Computed values

ZnIn2SnO6 (No. 187) by DFT-r2SCAN => calculated band gap Eg 0.0 eV
CuAu-ordered Ga2AsSb (No. 115) by PBE0 => calculated band gap Eg 1.1 eV; vs expt.: GaAs0.5Sb0.5 (alloy, F-43m): band gap 0.81 eV
Rh2O3(II)-type gallium oxide by HSE06+D3(BJ)-ATM => calculated band gap Eg 4.2 eV; vs expt.: Ga2O3 (C2/m): band gap 4.7 eV (approximate value)
2H-SiC (P63mc), -1% uniaxial strain along [0001] by GFN1-xTB (tight binding) => energy relative to the unstrained structure 1.596 meV per atom, axial stress under uniaxial loading (tensile positive) -4.524 GPa
Hf2Ta3NbC6 (No. 6) by DFT-PBEsol => E_form -0.8 eV/atom
BeCd3S3Se (No. 160) by DFT-PBEsol => E_form -0.6 eV/atom
NbAg (No. 129), -1% (001) biaxial strain by DFT-r2SCAN => strain perpendicular to the (001) plane 1.066 %
K2LiVS4 (No. 70), +1% (001) biaxial strain by PBEsol+U => electron band mass 1.81 mₑ
WRuP2 (No. 31), +1.5% shear deformation between [100] and [001] by PET-OMat-S (machine-learned potential) => energy relative to the unstrained structure 1.038 meV per atom, τ 1.485 GPa
CoCuRh4O8 (F-43m) by MACE-MPA-0 (machine-learned potential) => volume 11 A^3/atom
Ag2ScAlO4 (No. 164) by DFT-PBE => frequency of the lowest Γ-point optical mode (negative values denote imaginary frequencies) 45.13 cm⁻¹, mean clamped-ion dielectric constant 5.851, directionally averaged long-wavelength refractive index 2.419, birefringence (ne − no) -0.081
MgMn3S4 (P-4m2) by SevenNet-0 (machine-learned potential) => θD from elastic constants 292.6 K
TaVN2 (P3m1), at 1.5 GPa by DFT-PBEsol => calculated band gap Eg 0.0 eV
In2SeS, two-dimensional structure by PBE+D3(BJ) => average in-plane Young's modulus Y2D 50.52 N/m
Ru2Pd3Si10 (No. 139) by PET-OMat-S (machine-learned potential) => Voigt–Reuss–Hill shear modulus 11.64 GPa, polycrystalline Young's modulus (Hill) 33.96 GPa, elastic constant C11 163.3 GPa, elastic constant C12 117.8 GPa, elastic constant C13 135.9 GPa, elastic constant C33 146.5 GPa
titanium diselenide, two-dimensional structure, isotropic in-plane strain of +3% by DFT (LDA) => average DOS within approximately ±0.2 eV of the Fermi level 0.254 states/eV per atom, energy relative to the unstrained structure 14.01 meV per atom, mean in-plane stress (σxx + σyy)/2 (negative in compression) 2.125 N/m
Ge4SSe3 (No. 6), -2.25% strain along [010], no Poisson relaxation by rev-vdW-DF2 => energy relative to the unstrained structure 3.587 meV per atom, axial stress under uniaxial loading (tensile positive) -2.174 GPa
ScGa3O6 (No. 146) by DFT-PBEsol => calculated band gap Eg 3.3 eV
BST50 (No. 8), ε_[010] = -0.5%, uniaxial by SevenNet-0+D3(BJ) (machine-learned potential) => energy relative to the unstrained structure 0.202 meV per atom, axial stress under uniaxial loading (tensile positive) -1.031 GPa
AuBr (P42/ncm), +1.6% biaxial strain in the (001) plane by PBE+D3(BJ) => volume 28 A^3/atom; vs expt.: unstrained AuBr (P42/ncm): volume 28.02 Å³/atom (diffraction)
HfSSe (No. 156) by DFT (LDA) => calculated band gap Eg 0.4 eV
Sc2Hf2Al3 (P6/mmm) by DFT-r2SCAN => average DOS within approximately ±0.2 eV of the Fermi level 0.738 states/eV per atom
InGa2AlO6 (No. 146) by MACE-MPA-0+D3(BJ) (machine-learned potential) => Voigt–Reuss–Hill shear modulus 90.07 GPa, polycrystalline Young's modulus (Hill) 234.1 GPa, elastic constant C11 351.9 GPa, elastic constant C12 156.7 GPa, elastic constant C13 113.4 GPa, elastic constant C33 295.2 GPa
Mg2SSe (No. 156), ε_[0001] = +2%, uniaxial by DFT-PBE => calculated band gap Eg 2.8 eV